Compound & Symmetry & System & Method & Remark & Result & measured \\
\hline
SnSSe & - & sheet & HSE06@PBE & - & ionization energy 6.59 eV & - \\
Ge$_{3}$Si & P3m1 & sheared by +1.8% between the [1-100] and [0001] axes & Tersoff (force field) & - & lowest optical phonon at the zone centre (negative if imaginary) 119.1 cm⁻¹ & - \\
CK$_{4}$PbS & R3m & - & PET-OMat-S+D3(BJ) (machine-learned potential) & without LO-TO splitting & highest zone-center phonon frequency 620 cm-1 & - \\
CdO$_{4}$SnZn & Pmma & +3% [001] uniaxial strain & SevenNet-l3i5 (machine-learned potential) & - & energy relative to the unstrained cell 4.040 meV/atom; uniaxial stress, positive in tension 3.255 GPa & - \\
tetragonal Nb2BiCsO7 & P4/mmm, tetragonal & - & MACE-MPA-0 (machine-learned potential) & - & volume 16.3 Å³/atom & - \\
Ge$_{9}$Sn & Imm2 & (100) plane strained biaxially by -3% & MACE-MPA-0 (machine-learned potential) & - & volume 23.5 Å³/atom & - \\
Al$_{2}$AuCd$_{4}$Ir & R3m & - & PBEsol & - & volume 19.3 Å³/atom & - \\
CuS & Cccm & - & PET-OMat-S (machine-learned potential) & - & formation energy -0.13 eV/atom & CuS (P63/mmc): formation enthalpy -53.1 kJ/mol (298 K) \\
BLiSe$_{2}$ & P3m1 & (0001) plane strained biaxially by -1.5% & revPBE+D3(BJ) & without LO-TO splitting & highest zone-center phonon frequency 814 cm-1 & - \\
rhombohedral Ba$_{2}$BiO$_{6}$Ta & - & - & PBEsol & - & energy relative to the Amm2 structure -124.1 meV/atom & - \\
CuF$_{3}$Mg & P2/m & - & PBE & without LO-TO splitting & highest zone-center phonon frequency 584 cm-1 & - \\
O$_{2}$Te & P2$_{1}$2$_{1}$2$_{1}$ & - & HSE06@PBE & - & computed smallest direct gap 4.305 eV & O2Te (alpha-O2Te (paratellurite), P41212): smallest direct gap 3.79 eV (powder, diffuse reflectance spectroscopy) \\
Fe$_{2}$LaO$_{6}$Pb & R32 & - & PBEsol+U & - & density of states within about 0.2 eV of the Fermi level 0.102 states/eV per atom; spin polarisation near the Fermi level 99.63 %; largest spin moment on one atom 3.634 μB & - \\
CoCu$_{4}$Ni$_{2}$Pt & P4/mmm & - & vdW-DF & - & density of states within about 0.2 eV of the Fermi level 1.221 states/eV per atom; spin polarisation near the Fermi level -65.45 %; largest spin moment on one atom 1.608 μB & - \\
BaO$_{6}$PbSrTi & Pmm2 & (001) plane strained biaxially by +0.8% & PBE & - & energy relative to the unstrained cell 1.247 meV/atom; mean in-plane stress, positive in tension 1.701 GPa & - \\
HgMg$_{3}$S$_{2}$Se$_{2}$ & P3m1 & - & r²SCAN & - & lattice constant a 4.155 Å; lattice constant c 13.50 Å; density 4.077 g/cm³; mean distance to the nearest neighbour 2.500 Å; shortest distance from Hg to its first shell of neighbours 2.566 Å; longest distance from Hg to its first shell of neighbours 2.667 Å & - \\
Al$_{3}$InN$_{4}$ & Cm & +3% uniaxial deformation along [010], cell otherwise fixed & r²SCAN & - & mean electron effective mass 0.25 m_e & - \\
GaSb & Immm & - & PBEsol & - & density of states within about 0.2 eV of the Fermi level 0.409 states/eV per atom; mean Fermi velocity 12.08 10⁵ m/s & - \\
CoMnNiPb & F-43m & - & SevenNet-l3i5 (machine-learned potential) & - & formation energy 0.14 eV/atom & - \\
MoO$_{6}$W & P4/mmm & - & HSE06@PBE & - & computed band gap 1.77 eV & - \\
cotunnite-type BaCl$_{2}$ & - & - & PBE+D3(BJ) & - & shear modulus (Hill average) 12.50 GPa; Young's modulus (Hill average) 33.19 GPa; energy relative to the P-62m structure -3.39 meV/atom; Poisson's ratio (Hill average) 0.328; longitudinal speed of sound in a polycrystal 3.500 km/s & - \\
Ge$_{7}$Pb$_{5}$ & P3 & - & PET-OMAD-S (machine-learned potential) & - & shear modulus (Hill average) 16.79 GPa; Young's modulus (Hill average) 44.53 GPa; elastic constant C11 63.35 GPa; elastic constant C12 33.01 GPa; elastic constant C13 28.25 GPa; elastic constant C33 78.70 GPa & - \\
CsH$_{2}$Na & R-3m & - & LDA & - & mean electron effective mass 0.49 m_e & - \\
AlAs$_{3}$Ga$_{2}$ & Imm2 & - & GLLB-SC & - & computed smallest direct gap 1.725 eV & - \\